{"formula": "InRe3Te4Br2", "sg": "C2/m", "xc": "r2SCAN+rVV10", "cell volume per atom [Å³/atom]": 27.7}
{"formula": "Hf2NiIr5", "sg": "P4/mmm, No. 123", "xc": "DFT-r2SCAN", "cell volume per atom [Å³/atom]": 14.9}
{"formula": "HfNbIr4B4", "sg": "P1, No. 1", "xc": "DFT-r2SCAN", "G [GPa]": 120.4, "Young's modulus [GPa]": 317}
{"formula": "Cs3SbS3", "sg": "R3c, No. 161", "xc": "HSEsol", "cell volume per atom [Å³/atom]": 38.1}
{"formula": "alpha-mercury diiodide", "sg": "P42/nmc, No. 137", "xc": "vdW-DF3-opt2", "cell volume per atom [Å³/atom]": 40.1, "expt.": "volume = 39.46 Å³/atom (diffraction)"}
{"formula": "KBePdF5", "sg": "C2/c", "xc": "DFT-r2SCAN", "crystal density [g cm⁻³]": 3.66, "cohesive energy [eV/atom]": 4.26}
{"formula": "Cs2CuMoF6", "sg": "Fm-3m", "xc": "r2SCAN+U", "remark": "the magnetic order is undecided", "highest magnetic moment on any atom [μB]": 1.78, "saturation magnetization [T]": 0.00, "FM stabilisation energy against the most favourable competing order [meV per magnetic atom]": 0.0}
{"formula": "K2Ge2TeO8", "sg": "C2/m", "xc": "r2SCAN+rVV10", "G [GPa]": 43, "Young's modulus [GPa]": 110}
{"formula": "YTi2Si2C", "sg": "P4/mmm, No. 123", "xc": "DFT-r2SCAN", "magnetic moment [μB per atom]": 0.00}
{"formula": "WReCl7", "sg": "C2/m, No. 12", "xc": "r2SCAN+U+rVV10", "highest magnetic moment on any atom [μB]": 1.88, "saturation magnetization [T]": 0.00}
{"formula": "thallium indium selenide (TlInSe2)", "sg": "P63/mmc, No. 194", "xc": "r2SCAN+rVV10", "ΔHf [eV/atom]": -0.65}
{"formula": "MnCr3N4", "sg": "P-6m2, No. 187", "case": "nonmagnetic calculation", "xc": "DFT-PBE", "crystal density [g cm⁻³]": 6.92, "cohesive energy [eV/atom]": 5.07, "density of states at the Fermi energy [per eV per atom]": 0.68}